Calculated properties

* NaTlO in Pmmn, #59: MACE-MPA-0 (machine-learned potential) (remark: doubtful: it relaxed to a cell whose proportions differ from the given one's by over 8%) volume 22.2 Å3/atom
* NaSbS2 in C2/m, #12, biaxially strained by +3% in the (001) plane, cell otherwise fixed: r2SCAN meta-GGA half-trace of the in-plane stress tensor (compression negative) 2.244 GPa
* BeCdZn2TeSe3 in Pm, #6: HSE06 hybrid DFT mean Be-site bond distance (CN = 4) 2.395 Å
* K2CuAgHf2O6 in Amm2: r2SCAN meta-GGA formation energy from the elements -2.34 eV/atom
* AgCu2MnSe4 in Aem2, #39: r2SCAN meta-GGA formation energy from the elements -0.31 eV/atom
* NaNCO in R3m, -1.2% biaxial strain in the (0001) plane: DFT (PBEsol) calculated direct band gap 4.571 eV
* Ni3Co7 in C2/m: EAM (force field) volume 11.1 Å3/atom
* γ-MnS in P63mc: BLYP (remark: not the ground state) volume 23.7 Å3/atom [expt.: MnS (F-43m): volume 21.95 Å³/atom (diffraction)]
* Cs2TaOCl5 in I4mm, #107: DD-RSH-CAM calculated bandgap energy 6.15 eV
* AgZnTe2 in I-42d, #122, +1.5% uniaxial strain parallel to [110]: PET-OMat-S (machine-learned potential) total energy per atom referenced to zero strain 0.601 meV atom⁻¹, tension-positive uniaxial stress 0.469 GPa
* TiMo2TaTe8 in P-6m2, #187: r²SCAN+rVV10 volume 26.8 Å3/atom
* Ta4Co in I4/m, #87: MACE-MPA-0 (machine-learned potential) C44 44.53 GPa, Poisson's ratio (Hill) 0.395, speed of sound (longitudinal, polycrystalline) 4.071 km/s, speed of sound (shear waves, polycrystal) 1.698 km/s, elastic-constant Debye temperature T_D 224.2 K
* Sr2MgSn3 in Cm, #8: DFT-LDA formation energy from the elements -0.61 eV/atom
* Zr5VC6 in C2/m, #12, (001) in-plane biaxial strain of -1.5%: r2SCAN meta-GGA volume 12.1 Å3/atom
* IrRuNi4Al6 in I4mm: HSE06 hybrid DFT electronic DOS in a window of about ±0.4 eV centered on the Fermi energy 0.239 states/eV per atom
* Sc3Cu2Zn in P4/mmm, #123: SG4 formation energy from the elements -0.29 eV/atom
* FeSi2 in P4/mmm, #123: DFT (PBEsol) formation energy from the elements -0.49 eV/atom [expt.: formation enthalpy -77.8 kJ/mol (tetragonal)]
* Li3TaSSe3 in R3m: DFT (PBEsol) calculated bandgap energy 2.69 eV
* FeNiTi2O6 in R3: DFT (PBEsol) formation energy from the elements -2.22 eV/atom
* MgTiIrGa in F-43m: SCAN calculated direct band gap 1.325 eV
* C2ClNO in P-1, at 0.5 GPa: N12-SX calculated bandgap energy 5.03 eV
* TeCl4 in I4_1/amd, #141: DFT-LDA calculated bandgap energy 2.86 eV
* Ru2FeAl in Fm-3m, #225, (110) in-plane biaxial strain of -0.8%: TM (remark: not the ground state) magnetic moment per atom 0.77 μ_B/atom
* HfZrTa4Mo2C6 in Pm, #6: r2SCAN meta-GGA electronic DOS in a window of about ±0.4 eV centered on the Fermi energy 0.260 states/eV per atom